Calculated properties

r²SCAN run on HgCdO2 (100) surface (space group #12), outermost layer O, subsurface HgCd, from the bulk band edges finished: CBM depth below vacuum = 5.01 eV
RPA+ on HSE06's orbitals run on InP, interstitial argon (Ar_i) diffusion, neutral finished: 3D migration barrier = 1.04 eV
r²SCAN+rVV10 run on pentahydroborite (CaB2O(OH)6·2H2O) finished: volume per atom = 7.7 Å³ per atom; vs expt.: volume = 8.07 Å³/atom (diffraction)
r²SCAN+rVV10 with HSE06 band edges run on CdS (space group #186), substitutional indium on the cadmium site (In_Cd), 2a site at x = 0, y = 0, z = 0, growth conditions giving the lowest defect formation energy finished: ΔH_f (E_F = E_VBM + E_g/2) = -0.56 eV